First-principles data

| Compound | Symmetry | System | Functional | Remark | Result | measured |
|---|---|---|---|---|---|---|
| NbSiAs | P4/nmm | biaxially strained by -3.6% in the (001) plane | r²SCAN | doubtful: the k-mesh, or the interpolation on it, may be too coarse | resistivity from phonons at 300 K (in the basal plane) 26.32 μΩ cm; resistivity from phonons at 300 K (along c) 56.10 μΩ cm; electron-phonon coupling constant λ 0.167; electrons' mean free path at 300 K 19.48 nm | unstrained NbSiAs (P4/nmm): resistivity 410 μΩ cm (300 K) |
| rock-salt scandium monoarsenide | Fm-3m | biaxially strained by +2% in the (001) plane | r²SCAN | - | resistivity from phonons at 300 K (in the basal plane) 22.48 μΩ cm; resistivity from phonons at 300 K (along c) 19.14 μΩ cm; electron-phonon coupling constant λ 0.104; electrons' mean free path at 300 K 28.35 nm | unstrained ScAs (Fm-3m): resistivity 219 μΩ cm (powder, 300 K, four-lead) |
| NiAs-type SnCu | P6₃/mmc | biaxially strained by -2.4% in the (0001) plane | GGA-PBEsol | - | resistivity from phonons at 300 K (in the basal plane) 4.745 μΩ cm; resistivity from phonons at 300 K (along c) 6.148 μΩ cm; electron-phonon coupling constant λ 0.300; electrons' mean free path at 300 K 18.09 nm | - |
| MAX-phase Ti₂CGe | - | at 3 GPa | GGA-PBEsol | - | resistivity from phonons at 300 K (in the basal plane) 14.01 μΩ cm; resistivity from phonons at 300 K (along c) 16.68 μΩ cm; electron-phonon coupling constant λ 0.291; electrons' mean free path at 300 K 9.455 nm | Ti2CGe (211 MAX phase, P63/mmc) at ambient pressure: resistivity 30 μΩ cm (300 K) |
| hcp elemental magnesium | P6₃/mmc | at 4 GPa | GGA-PBEsol | - | resistivity from phonons at 300 K (in the basal plane) 3.321 μΩ cm; resistivity from phonons at 300 K (along c) 2.961 μΩ cm; electron-phonon coupling constant λ 0.194; electrons' mean free path at 300 K 31.47 nm | Mg (P63/mmc) at ambient pressure: resistivity 3.94 μΩ cm (single crystal, along c, 300 K), electron–phonon coupling constant 0.35; Mg (hexagonal, P63/mmc) at ambient pressure: resistivity 4.5 μΩ cm (single crystal, in the basal plane, 298 K) |
| Li₃Zn₂ | R-3m | - | GGA-PBEsol | - | resistivity from phonons at 300 K (in the basal plane) 11.19 μΩ cm; resistivity from phonons at 300 K (along c) 26.45 μΩ cm; electron-phonon coupling constant λ 0.505; electrons' mean free path at 300 K 7.839 nm | - |
| CoNiSi₄ | P4/mmm | - | GGA-PBEsol | - | resistivity from phonons at 300 K (in the basal plane) 6.613 μΩ cm; resistivity from phonons at 300 K (along c) 7.910 μΩ cm; electron-phonon coupling constant λ 0.217; electrons' mean free path at 300 K 21.88 nm | - |
| L12 trinickel silicide | - | +0.8% [111] uniaxial strain | GGA-PBEsol | doubtful | resistivity from phonons at 300 K (in the basal plane) 37.01 μΩ cm; resistivity from phonons at 300 K (along c) 37.75 μΩ cm; electron-phonon coupling constant λ 0.111; electrons' mean free path at 300 K 10.68 nm | unstrained Ni3Si (Pm-3m): resistivity 90 μΩ cm (295 K, upper end of the range 80–90 quoted in a review's table), resistivity 93 μΩ cm (293 K) |
| hcp rhenium | - | - | GGA-PBEsol | - | resistivity from phonons at 300 K (in the basal plane) 14.28 μΩ cm; resistivity from phonons at 300 K (along c) 10.07 μΩ cm; electron-phonon coupling constant λ 0.675; electrons' mean free path at 300 K 5.500 nm | resistivity 17.5 μΩ cm (single crystal, in the basal plane, 275 K), resistivity 17.63 μΩ cm (hcp, single crystal, along c, 300 K), electron–phonon coupling constant 0.46 (by McMillan's formula, McMillan formula from Tc and Debye temperature) |
| hexagonal WC | P-6m2 | +1% biaxial strain in the (0001) plane | r²SCAN | - | resistivity from phonons at 300 K (in the basal plane) 13.21 μΩ cm; resistivity from phonons at 300 K (along c) 15.43 μΩ cm; electron-phonon coupling constant λ 0.160; electrons' mean free path at 300 K 22.93 nm | unstrained WC (P-6m2): resistivity 19.2 μΩ cm (printed as conductivity), resistivity 19 μΩ cm |
| tantalum(III) nitride | P-62m | - | GGA-PBEsol | - | resistivity from phonons at 300 K (in the basal plane) 10.61 μΩ cm; resistivity from phonons at 300 K (along c) 10.84 μΩ cm; electron-phonon coupling constant λ 0.113; electrons' mean free path at 300 K 33.52 nm | resistivity 128 μΩ cm (ε) |
| AlB2-type TiB2 | P6/mmm | - | GGA-PBEsol | doubtful | resistivity from phonons at 300 K (in the basal plane) 5.998 μΩ cm; resistivity from phonons at 300 K (along c) 7.564 μΩ cm | resistivity 7 μΩ cm, resistivity 6.5 μΩ cm (single crystal, along c, 293 K) |
| AlB2-type TaB2 | P6/mmm | at 2 GPa | r²SCAN | - | resistivity from phonons at 300 K (in the basal plane) 11.02 μΩ cm; resistivity from phonons at 300 K (along c) 11.01 μΩ cm; electron-phonon coupling constant λ 1.058; electrons' mean free path at 300 K 5.856 nm | TaB2 (P6/mmm) at ambient pressure: resistivity 14 μΩ cm (298 K, probably sintered sample), resistivity 14 μΩ cm (295 K, handbook value) |
| MoWC₂ | P-3m1 | - | GGA-PBEsol | - | resistivity from phonons at 300 K (in the basal plane) 24.45 μΩ cm; resistivity from phonons at 300 K (along c) 23.82 μΩ cm; electron-phonon coupling constant λ 0.432; electrons' mean free path at 300 K 6.523 nm | - |
| Ni₃Sn₂S₂ | R-3m | at the lattice parameters of Rh₃Sn₂S₂ | GGA-PBEsol | - | resistivity from phonons at 300 K (in the basal plane) 75.71 μΩ cm; resistivity from phonons at 300 K (along c) 140.9 μΩ cm; electron-phonon coupling constant λ 0.576; electrons' mean free path at 300 K 5.295 nm | unstrained Ni3Sn2S2 (R-3m): resistivity 40 μΩ cm (polycrystal, 98% dense, 300 K, Linseis LSR3-800) |
| TaW₂CN₂ | P-6m2 | - | r²SCAN | - | resistivity from phonons at 300 K (in the basal plane) 17.67 μΩ cm; resistivity from phonons at 300 K (along c) 16.79 μΩ cm; electron-phonon coupling constant λ 0.383; electrons' mean free path at 300 K 7.972 nm | - |
| B2 RhAl | Pm-3m | -0.5% uniaxial strain along [111] | GGA-PBEsol | - | resistivity from phonons at 300 K (in the basal plane) 4.331 μΩ cm; resistivity from phonons at 300 K (along c) 4.294 μΩ cm; electron-phonon coupling constant λ 0.116; electrons' mean free path at 300 K 56.34 nm | - |
| Nb2C | P-3m1 | - | GGA-PBEsol | - | resistivity from phonons at 300 K (in the basal plane) 35.37 μΩ cm; resistivity from phonons at 300 K (along c) 33.55 μΩ cm; electron-phonon coupling constant λ 0.397; electrons' mean free path at 300 K 7.179 nm | Nb2C (hcp, P63/mmc): resistivity 65 μΩ cm (298 K) |
| Ti2ZrC3 | I4/mmm | - | GGA-PBEsol | - | resistivity from phonons at 300 K (in the basal plane) 22.65 μΩ cm; resistivity from phonons at 300 K (along c) 19.63 μΩ cm; electron-phonon coupling constant λ 0.196; electrons' mean free path at 300 K 17.92 nm | - |
| WMoGe₄ | P4/mmm | - | GGA-PBEsol | doubtful | resistivity from phonons at 300 K (in the basal plane) 46.00 μΩ cm; resistivity from phonons at 300 K (along c) 26.00 μΩ cm; electron-phonon coupling constant λ 0.367; electrons' mean free path at 300 K 9.393 nm | - |
| scandium monoselenide | P6₃/mmc | at the lattice parameters of ScTe | GGA-PBEsol | - | resistivity from phonons at 300 K (in the basal plane) 120.8 μΩ cm; resistivity from phonons at 300 K (along c) 64.17 μΩ cm; electron-phonon coupling constant λ 0.649; electrons' mean free path at 300 K 2.103 nm | - |
| WNbC2 | P-6m2 | - | GGA-PBEsol | - | resistivity from phonons at 300 K (in the basal plane) 20.46 μΩ cm; resistivity from phonons at 300 K (along c) 68.08 μΩ cm; electron-phonon coupling constant λ 0.543; electrons' mean free path at 300 K 4.271 nm | - |
| iridium | - | biaxially strained by +3% in the (001) plane | r²SCAN | - | resistivity from phonons at 300 K (in the basal plane) 6.174 μΩ cm; resistivity from phonons at 300 K (along c) 6.599 μΩ cm; electron-phonon coupling constant λ 0.528; electrons' mean free path at 300 K 6.528 nm | unstrained Ir (Fm-3m): resistivity 4.71 μΩ cm (wrought metal), resistivity 5.3 μΩ cm (293 K), electron–phonon coupling constant 0.34 (by McMillan's formula, inverted McMillan formula from Tc and the Debye temperature) |
| diplatinum silicide | I4/mmm | at 4 GPa | GGA-PBEsol | - | resistivity from phonons at 300 K (in the basal plane) 4.496 μΩ cm; resistivity from phonons at 300 K (along c) 3.352 μΩ cm; electron-phonon coupling constant λ 0.263; electrons' mean free path at 300 K 37.73 nm | Pt2Si (I4/mmm): resistivity 35.2 μΩ cm (film, 295 K, four-point probe) |